DFT results

Compound	Symmetry	System	Functional	Remark	Result	observed
GaSb	P3m1, no. 156	Mg substitutional on Ga (Mg_{Ga}), 1 in 18	PBE	doubtful: it includes the strain energy of another functional's geometry	substitutional energy 0.1 eV	-
pyrite-type PdSb₂	-	-	LDA	-	electronic DOS in a window of about ±0.4 eV centered on the Fermi energy 0.340 states/eV per atom	-
2H-SnS₂	-	freestanding sheet, 2 layers	PBE+D3(BJ)	doubtful: differences from other cells or methods may come from unequal k-meshes, smearings or other settings	orientationally averaged effective hole mass (harmonic average) 0.451 mₑ	-
Pb₂Ge₂SSeTe₂	Pmm2, no. 25	-	r2SCAN	doubtful: it includes the strain energy of another functional's geometry	ΔHf -0.3 eV per atom	-
ordered Sc₀.₈Al₀.₂N	I4/mmm, no. 139	-	SevenNet-0 (machine-learned potential)	-	elastic constant C44 118.5 GPa; Poisson's ratio from the Hill-averaged bulk and shear moduli 0.257; longitudinal acoustic velocity (polycrystalline average) 9.174 km/s; vt (polycrystal) 5.246 km/s; Debye characteristic temperature from elastic data 782.2 K	-
MgSnN₂	P3m1, no. 156	(11-20) face, 8.6 Å film	PBE	-	specific surface energy 1.3 J m⁻²	-
CdSn2Te3	P-3m1	(10-10) surface, 15.5 Å film	PBE	-	CBM depth below vacuum 4.2 eV	-
RbLiO	P6₃/mmc, no. 194	Ni substitutional on Li (Ni_{Li}), 1 in 8	LDA	-	substitutional energy 2.8 eV	-
Ta₂O₅	Pmmn, no. 59	(010) face, 6.5 Å film	PBE	-	ionization energy 5.6 eV	-
NaNO₂	Imm2, no. 44	(010) face, 13.5 Å film	PBEsol	-	CBM depth below vacuum 4.4 eV	-
4H-Ag	-	(0001) face, 4.8 Å film	PBEsol	-	E_vac − EF 4.7 eV	Ag (phase not stated): work function 4.26 eV (polycrystal, not well substantiated, photoelectric)
CoNiCu	P3m1, no. 156	Li substitutional on Cu (Li_{Cu}), 25% Li	PW91	-	electronic DOS in a window of about ±0.4 eV centered on the Fermi energy 1.044 states/eV per atom; spin polarisation near the Fermi level -61.29 %; net spin magnetic moment per cell 8.165 μB; largest local spin magnetic moment μ_spin 1.597 μB	-
LaTaO₄	P2/c, no. 13	(010) face, 5.7 Å film	PBE0@PBE	-	CBM depth below vacuum 1.2 eV	-
TiMoP	Pmn21	W substituting for Mo (7-fold site), 25% W	WC	-	electronic DOS in a window of about ±0.4 eV centered on the Fermi energy 0.568 states/eV per atom	-
YAuO₂	P6₃/mmc, no. 194	N substitutional on O (N_{O}), under -1.5% of biaxial strain in the (0001) plane, 1 in 16	PBE	-	unit-cell parameter a 3.528 angstrom; c-axis lattice parameter 12.25 angstrom; mean dopant–neighbour distance over the 4 closest atoms 2.227 angstrom; lattice volume change on a per-atom basis 0.113 %	-
Sc₃GaO₆	R3, no. 146	-	PBEsol	-	ΔHf -3.2 eV per atom	-
zincblende CdTe	F-43m, no. 216	-	PET-MAD-S 1.6 (machine-learned potential)	-	V/N 35 Å³ per atom	volume 34.01 Å³/atom (diffraction)
SnGeS₂Se₂	C2/m, no. 12	freestanding sheet, 2 layers	rev-vdW-DF2	-	CBM depth below vacuum 5.9 eV	-
TiNbRu₂	P4/mmm, no. 123	(110) face, 4.3 Å film	PBEsol	-	specific surface energy 2.4 J m⁻²	-
K₂HfF₆	C2/c, no. 15	-	PBEsol	-	V/N 14 Å³ per atom	-
TiRuSi	Pnma, no. 62	-	PBEsol	doubtful: the average over energy may be far from the value at the Fermi level itself, and can even change the other way	electronic DOS in a window of about ±0.4 eV centered on the Fermi energy 0.615 states/eV per atom	-
Zr₄NbN₅	C2/m, no. 12	O substitutional on N (O_{N}) (next to 6 Zr), 20% O	LAK	-	electronic DOS in a window of about ±0.4 eV centered on the Fermi energy 0.317 states/eV per atom	-
AuCuSn₂	P-3m1, no. 164	(10-10) face, 14.7 Å film	PBEsol	-	avg. NN distance rNN 2.645 angstrom; film thickness t from the outermost nuclear positions 13.07 angstrom; separation of the closest pair of atoms 2.602 angstrom	-
SnPbFeTaO₆	F-43m, no. 216	-	PBE	not the ground state	largest local spin magnetic moment μ_spin 3.983 μB; electronic DOS in a window of about ±0.4 eV centered on the Fermi energy 0.175 states/eV per atom; spin polarisation near the Fermi level -5.16 %	-
CuAuSn	-	film, in (001) orientation,, about 13 Å thick, with Sb for the outermost Sn	PBE	-	avg. NN distance rNN 2.747 angstrom; thickness between the outermost atoms 10.69 angstrom; dNN between a substituted site and the rest of the film 2.923 angstrom	-
dhcp La	P63/mmc	(0001) surface, 15.2 Å film	PBE	-	E_vac − EF 3.1 eV	La (P63/mmc): work function 3.3 eV (value at 0 K)
Ga₂AlP₃	I-4m2, no. 119	(100) face, 3.9 Å film	HSE06@PBE	-	CBM depth below vacuum 3.4 eV	-
NiAs-type SnCu	-	-	PBE+D3(BJ)	-	ΔHf 0.0 eV per atom	-
Mg2ZnCuO4	Pm	-	MACE-MPA-0 (machine-learned potential)	-	modulus of rigidity (Hill average) 28.52 GPa; Hill-averaged Young's modulus 78.46 GPa; highest Γ-point phonon frequency of the simulation cell 537.1 1/cm	-
Ga3In2Sb5	R3m	neutral Ga-on-Sb antisite (site 1 of 5), 30-atom cell, from the pure elements	PBE	doubtful: it includes the strain energy of another functional's geometry	E_f 0.9 eV	-
HfTaSi₄	Pmma, no. 51	(100) face, 3.6 Å film	LDA	-	specific surface energy 1.9 J m⁻²	-
BaSrNF	R3m	-	PBEsol	-	calculated Eg (direct) 1.540 eV	-